DFT results

Pb2HfSnO6 (space group P4/mmm) / MACE-MPA-0 (machine-learned potential) / Hill-averaged shear modulus GH 79.31 GPa / isotropic Young's modulus in the Voigt–Reuss–Hill (VRH) scheme 203.9 GPa / elastic modulus C11 265.8 GPa / elastic modulus C12 119.1 GPa / elastic modulus C13 94.67 GPa / elastic modulus C33 277.7 GPa
KScHf2O6 (space group Amm2) / MACE-MPA-0 (machine-learned potential) / Hill-averaged shear modulus GH 64.10 GPa / isotropic Young's modulus in the Voigt–Reuss–Hill (VRH) scheme 165.7 GPa / Poisson's ratio (Voigt–Reuss–Hill average) 0.293 / longitudinal wave velocity of the polycrystalline aggregate 5.873 km s⁻¹ / speed of sound (shear waves, polycrystal) 3.180 km s⁻¹ / Debye temperature derived from elastic moduli 437.6 K
B1 lead monotelluride / r2SCAN+rVV10 / Hill-averaged shear modulus GH 26.63 GPa / isotropic Young's modulus in the Voigt–Reuss–Hill (VRH) scheme 66.68 GPa / elastic modulus C11 123.6 GPa / elastic modulus C12 5.48 GPa / elastic modulus C44 14.59 GPa [experimental value: shear modulus = 23.1 GPa, Young's modulus = 56 GPa (cubic, polycrystal, 293 K), C11 = 105.3 GPa (rock salt, 300 K), C12 = 7.64 GPa (single crystal, 303.2 K), C44 = 13.43 GPa (single crystal, 303.2 K)]
perovskite BaZrS3 (space group Pnma) / r2SCAN meta-GGA / Hill-averaged shear modulus GH 30.56 GPa / isotropic Young's modulus in the Voigt–Reuss–Hill (VRH) scheme 77.04 GPa / Poisson's ratio (Voigt–Reuss–Hill average) 0.260 / longitudinal wave velocity of the polycrystalline aggregate 4.656 km s⁻¹ / speed of sound (shear waves, polycrystal) 2.650 km s⁻¹ [experimental value: Young's modulus = 84.2 GPa (single crystal, nanoindentation)]
AuCu3-type ScIn3 (space group Pm-3m) / SevenNet-l3i5 (machine-learned potential) / Hill-averaged shear modulus GH 13.51 GPa / isotropic Young's modulus in the Voigt–Reuss–Hill (VRH) scheme 37.63 GPa / elastic modulus C11 76.96 GPa / elastic modulus C12 49.12 GPa / elastic modulus C44 13.25 GPa / Poisson's ratio (Voigt–Reuss–Hill average) 0.393
Al3As2Sb (space group P3m1), on the lattice of Ga3As2Sb / GGA-PBEsol / Hill-averaged shear modulus GH 34.98 GPa / isotropic Young's modulus in the Voigt–Reuss–Hill (VRH) scheme 89.62 GPa / elastic modulus C11 120.8 GPa / elastic modulus C12 43.90 GPa / elastic modulus C13 38.19 GPa
TiHfGe2Si2 (space group C2) / PET-OMat-S (machine-learned potential) / Hill-averaged shear modulus GH 84.39 GPa / isotropic Young's modulus in the Voigt–Reuss–Hill (VRH) scheme 205.5 GPa / Poisson's ratio (Voigt–Reuss–Hill average) 0.218 / longitudinal wave velocity of the polycrystalline aggregate 5.654 km s⁻¹ / speed of sound (shear waves, polycrystal) 3.397 km s⁻¹ / Debye temperature derived from elastic moduli 442.2 K
half-Heusler YPdBi (space group F-43m) / revPBE / Hill-averaged shear modulus GH 35.32 GPa / isotropic Young's modulus in the Voigt–Reuss–Hill (VRH) scheme 91.34 GPa / elastic modulus C11 117.0 GPa / elastic modulus C12 51.95 GPa / elastic modulus C44 37.33 GPa / Poisson's ratio (Voigt–Reuss–Hill average) 0.293
trihafnium tetranitride (space group I-43d) / PET-OMat-S (machine-learned potential) / Hill-averaged shear modulus GH 30.16 GPa / isotropic Young's modulus in the Voigt–Reuss–Hill (VRH) scheme 84.63 GPa / elastic modulus C11 165.5 GPa / elastic modulus C12 135.7 GPa / elastic modulus C44 48.22 GPa
Ta2P3 (space group Pnma) / PET-OMAD-S (machine-learned potential) / Hill-averaged shear modulus GH 75.53 GPa / isotropic Young's modulus in the Voigt–Reuss–Hill (VRH) scheme 196.6 GPa / Poisson's ratio (Voigt–Reuss–Hill average) 0.301 / longitudinal wave velocity of the polycrystalline aggregate 5.224 km s⁻¹ / speed of sound (shear waves, polycrystal) 2.787 km s⁻¹ / Debye temperature derived from elastic moduli 371.5 K
CsCl-type ScRh / GGA-PBEsol / Hill-averaged shear modulus GH 57.15 GPa / isotropic Young's modulus in the Voigt–Reuss–Hill (VRH) scheme 152.6 GPa / elastic modulus C11 223.7 GPa / elastic modulus C12 119.0 GPa / elastic modulus C44 60.61 GPa / Poisson's ratio (Voigt–Reuss–Hill average) 0.335
tritin tetranitride (space group I-43d) / DFT-LDA / Hill-averaged shear modulus GH 56.83 GPa / isotropic Young's modulus in the Voigt–Reuss–Hill (VRH) scheme 145.1 GPa / elastic modulus C11 143.1 GPa / elastic modulus C12 90.46 GPa / elastic modulus C44 94.54 GPa [experimental value: Sn3N4 (γ, spinel, Fd-3m): shear modulus = 64 GPa (nanoindentation)]
ZrN (space group P63/mmc) / PET-OMAD-S (machine-learned potential) / Hill-averaged shear modulus GH 113.5 GPa / isotropic Young's modulus in the Voigt–Reuss–Hill (VRH) scheme 291.3 GPa / elastic modulus C11 368.8 GPa / elastic modulus C12 108.0 GPa / elastic modulus C13 149.5 GPa / elastic modulus C33 493.1 GPa [experimental value: ZrN (Fm-3m): shear modulus = 160 GPa; ZrN (fcc, Fm-3m): Young's modulus = 510 GPa]
cadmium difluoride (space group Fm-3m), on the lattice of HgF2 / DFT-LDA / Hill-averaged shear modulus GH 28.95 GPa / isotropic Young's modulus in the Voigt–Reuss–Hill (VRH) scheme 78.35 GPa / elastic modulus C11 166.5 GPa / elastic modulus C12 50.11 GPa / elastic modulus C44 17.40 GPa [experimental value: unstrained CdF2 (Fm-3m): shear modulus = 33 GPa, C12 = 66.74 GPa, C44 = 21.8 GPa; unstrained CdF2 (fluorite, Fm-3m): C11 = 184 GPa (single crystal, 295 K)]
ordered Sn0.25Ge0.125Si0.625 (space group Cmm2) / GFN1-xTB (tight binding) / Hill-averaged shear modulus GH 31.67 GPa / isotropic Young's modulus in the Voigt–Reuss–Hill (VRH) scheme 82.67 GPa / Poisson's ratio (Voigt–Reuss–Hill average) 0.305 / hardness (Vickers, empirical estimate) 4.782 GPa / longitudinal wave velocity of the polycrystalline aggregate 5.341 km s⁻¹ / speed of sound (shear waves, polycrystal) 2.829 km s⁻¹
vacancy-ordered double perovskite potassium hexabromostannate(IV) (space group Fm-3m) / GGA-PBE / Hill-averaged shear modulus GH 5.36 GPa / isotropic Young's modulus in the Voigt–Reuss–Hill (VRH) scheme 13.85 GPa / elastic modulus C11 16.05 GPa / elastic modulus C12 8.69 GPa / elastic modulus C44 6.89 GPa
lithium cesium tungstate (space group F-43m) / AM05 / Hill-averaged shear modulus GH 9.02 GPa / isotropic Young's modulus in the Voigt–Reuss–Hill (VRH) scheme 25.08 GPa / elastic modulus C11 41.73 GPa / elastic modulus C12 35.87 GPa / elastic modulus C44 18.29 GPa
ZrWN2 (space group P-3m1) / PET-OMat-S (machine-learned potential) / Hill-averaged shear modulus GH 194.3 GPa / isotropic Young's modulus in the Voigt–Reuss–Hill (VRH) scheme 476.3 GPa / elastic modulus C11 478.4 GPa / elastic modulus C12 156.7 GPa / elastic modulus C13 176.5 GPa / elastic modulus C33 661.0 GPa
1T-HfS2 (space group P-3m1) / vdW-DF-cx / Hill-averaged shear modulus GH 28.79 GPa / isotropic Young's modulus in the Voigt–Reuss–Hill (VRH) scheme 69.25 GPa / elastic modulus C11 147.2 GPa / elastic modulus C12 27.81 GPa / elastic modulus C13 7.16 GPa
HgZn2STe2 (space group P3m1) / GGA-PBE / Hill-averaged shear modulus GH 17.25 GPa / isotropic Young's modulus in the Voigt–Reuss–Hill (VRH) scheme 45.68 GPa / elastic modulus C11 65.08 GPa / elastic modulus C12 30.76 GPa / elastic modulus C13 28.39 GPa / elastic modulus C33 86.54 GPa
HfTa2O6 (space group P-3m1) / MACE-MPA-0 (machine-learned potential) (remark: doubtful: it relaxed to a cell whose proportions differ from the given one's by over 8%) / Hill-averaged shear modulus GH 75.15 GPa / isotropic Young's modulus in the Voigt–Reuss–Hill (VRH) scheme 207.7 GPa / elastic modulus C11 388.1 GPa / elastic modulus C12 218.6 GPa / elastic modulus C13 270.6 GPa / elastic modulus C33 342.2 GPa
MgCdZnS3 (space group P3m1) / SevenNet-l3i5 (machine-learned potential) / Hill-averaged shear modulus GH 18.95 GPa / isotropic Young's modulus in the Voigt–Reuss–Hill (VRH) scheme 51.24 GPa / elastic modulus C11 86.56 GPa / elastic modulus C12 43.33 GPa / elastic modulus C13 39.96 GPa / elastic modulus C33 100.3 GPa
PbSiGe2 (space group Pmm2) / GGA-PBEsol / Hill-averaged shear modulus GH 31.88 GPa / isotropic Young's modulus in the Voigt–Reuss–Hill (VRH) scheme 80.37 GPa / Poisson's ratio (Voigt–Reuss–Hill average) 0.261 / longitudinal wave velocity of the polycrystalline aggregate 4.024 km s⁻¹ / speed of sound (shear waves, polycrystal) 2.290 km s⁻¹ / Debye temperature derived from elastic moduli 255.9 K
Zr2TaCo3 (space group Cm) / EAM (force field) (remark: doubtful: it relaxed to a cell whose proportions differ from the given one's by over 8%) / Hill-averaged shear modulus GH 28.72 GPa / isotropic Young's modulus in the Voigt–Reuss–Hill (VRH) scheme 80.48 GPa / Poisson's ratio (Voigt–Reuss–Hill average) 0.401 / longitudinal wave velocity of the polycrystalline aggregate 4.264 km s⁻¹ / speed of sound (shear waves, polycrystal) 1.732 km s⁻¹ / Debye temperature derived from elastic moduli 233.6 K